Computed values

The (010) surface of Ti6TaIn5 (Cmmm) (13.1 Å film) was studied in PET-OMAD-S (machine-learned potential), where its surface energy equals 1.24 J/m2. Within HSEsol, the (100) surface of alpha-V2O5 (Pmmn) (8.8 Å film) is found to have a computed band gap of 3.02 eV. In experiments on bulk V2O5 (Pmmn), the band gap is 2.4 eV. Cu substituting for Co (next to 4 Al, 4 Co and 4 Ta) in Ta2Co3Al3 (P-4m2) (1 in 12) was studied in DFT (PBEsol) (remark: doubtful), where its substitution energy equals 0.23 eV. Within r2SCAN+D3(BJ), YInSe3 (R3m, No. 160) is found to have a volume of 28.6 Å³/atom. Within r2SCAN meta-GGA, LaCrS3 (Pnma) is found to have a largest spin moment on one atom of 2.892 μB. Within DFT (PBEsol), a (0001) slab of MgNiO3 (R-3, No. 148) (thickness t = 18.0 Å) is found to have a surface energy of 0.84 J/m2. Within PBEsol+DMFT, a neutral N vacancy (next to 3 Hf and 3 V) in HfZr2V2N5 (R-3m) (40-atom cell) is found to have a largest lasting moment of a d shell in the paramagnet of 2.000 μB and a largest instantaneous moment of a d shell of 2.460 μB. Pt substituting for Cu in chalcopyrite CuBSe2 (I-42d) (1 in 10) was studied in DFT (PBEsol) (remark: doubtful: the moment doesn't fit the electron count, so bands are partly filled on this k-mesh), where its net spin moment of the cell equals 0.554 μB and its largest spin moment on one atom equals 0.179 μB. Cd substituting for Zn (site 2 of 4) in Hg2Zn4S3Se3 (P1) (1 in 8) was studied in B1WC, where its computed widest gap near the Fermi level equals 1.316 eV and its computed gap between filled and empty levels equals 1.316 eV. A (11-20) slab of Ti2Ta2Ru3Cu (R3m, No. 160) (thickness t = 6.6 Å) was studied in r2SCAN+D3(BJ)-ATM, where its work function equals 4.47 eV. Within DFT (PBEsol), N substituting for O (site 1 of 4) in HfVSi2O7 (C2, No. 5) (sublattice concentration 1/21) is found to have a net spin moment of the cell of 8 μB and a largest spin moment on one atom of 2.096 μB. CsAlTe2 (C2/c, No. 15) was studied in HSE06 hybrid DFT, where its computed band gap equals 2.82 eV. Within DFT-LDA, Sc2ZrO (P63/mmc, No. 194) (remark: doubtful: it includes the strain energy of another functional's geometry) is found to have a formation energy of -1.69 eV/atom. Within MS-B86bl, a (101) slab of SrCa2Au3 (P4/mmm, No. 123) (thickness t = 6.9 Å) (remark: doubtful: it includes the strain energy of another functional's geometry) is found to have a surface energy of 0.69 J/m2. Neutral interstitial H in La2Pd4InSi3 (P-4m2, No. 115) (calculated in a cell of 30 atoms) was studied in r2SCAN meta-GGA, where its largest shift of a host atom equals 0.136 Å. Within r2SCAN meta-GGA, a (010) slab of Ba2SrAg (Pnma, No. 62) (thickness t = 5.5 Å) is found to have a surface energy of 0.37 J/m2. Within r2SCAN meta-GGA, CsPb2Cl5 (Immm, No. 71) is found to have a computed widest gap near the Fermi level of 3.796 eV and a computed gap between filled and empty levels of 3.796 eV. Experimentally, CsPb2Cl5 (I4/mcm) has an optical gap of 4.27 eV (from a direct Tauc plot, at an unstated temperature, by optical absorption, on a thin single-crystal plate). Within r2SCAN meta-GGA, In substituting for Au in ZrAu (P4/nmm, No. 129) (sublattice concentration 1/16) is found to have a lattice constant a of 3.548 Å, a lattice constant c of 6.378 Å, a mean distance from the doped site to its 14 nearest neighbours of 3.165 Å and a change in volume per atom of 0.768 %. Within r2SCAN meta-GGA, Ti substituting for Ca in CaCu4In (F-43m, No. 216) (sublattice concentration 1/4) is found to have a substitution energy of 0.40 eV. Within DFT (PBEsol), a film with its surfaces parallel to the (0001) planes of TiCo3 (about 8 Å thick, with manganese in place of the outermost titanium) is found to have a density of states within about 0.2 eV of the Fermi level of 1.268 states/eV per atom, a spin polarisation near the Fermi level of -13.42 % and a largest spin moment on one atom of 2.031 μB. A sheet of Hf2TiSe4Te2 (Cm) (2 layers) was studied in optB88-vdW, where its density of states within about 0.2 eV of the Fermi level equals 0.256 states/eV per atom. Within DFT (PBEsol), Si substituting for Ge (next to 4 Ge and 4 Sn) in ordered Sn0.6Ge0.4 (Cm, No. 8) (8.33% Si doping) is found to have a lattice constant a of 10.82 Å, a lattice constant b of 5.361 Å, a lattice constant c of 8.395 Å, a mean distance from the doped site to its 8 nearest neighbours of 2.908 Å and a change in volume per atom of -0.446 %. Within r2SCAN meta-GGA, the (010) surface of Ca2GaSi (Amm2) (13.2 Å film) is found to have a mean distance to the nearest neighbour of 2.785 Å, a distance between the film's outermost nuclei of 11.12 Å and a shortest distance between two atoms of 2.428 Å. A (110) slab of Zr4Zn3Al (P4/mmm, No. 123) (thickness t = 10.8 Å) was studied in DFT-LDA (remark: doubtful: it includes the strain energy of another functional's geometry), where its surface energy equals 1.91 J/m2. Fe substituting for vanadium (site 1 of 3) in TiTa2V3C3 (P3m1, No. 156) (sublattice concentration 1/12) was studied in WC (remark: doubtful: it includes the strain energy of another functional's geometry), where its substitution energy equals 0.87 eV. Within OFR2, a neutral Sn-on-Zr antisite in ZrSn2Se6 (P-3m1) (36-atom cell, from the pure elements) (remark: doubtful: it includes the strain energy of another functional's geometry) is found to have a formation energy of 3.70 eV. Within r2SCAN meta-GGA, Zr2N2Te (P63/mmc, No. 194) is found to have a lattice constant a of 3.705 Å and a lattice constant c of 14.09 Å. A (110) slab of Rh4Al (I4/m, No. 87) (thickness t = 12.6 Å) was studied in PET-OMAD-S (machine-learned potential), where its surface energy equals 2.65 J/m2. Within HISS, a (001) slab of BaTiS4 (C2/c, No. 15) (thickness t = 5.6 Å) is found to have a computed smallest direct gap of 3.035 eV. TiWO3 (C2/m, No. 12) was studied in MS0, where its density of states within about 0.2 eV of the Fermi level equals 0.555 states/eV per atom. A neutral missing Te atom (next to 1 Bi, 3 In and 2 Sb) in In2BiSbTe4 (P2/m, No. 10) (32 atoms per supercell, pure elements as reference) was studied in DFT-LDA (remark: doubtful), where its formation energy equals 0.96 eV. Within HSE06 hybrid DFT, a film with its surfaces parallel to the (10-10) planes of SrAl (about 12 Å thick, with indium in place of the outermost aluminum) is found to have a work function of 2.89 eV.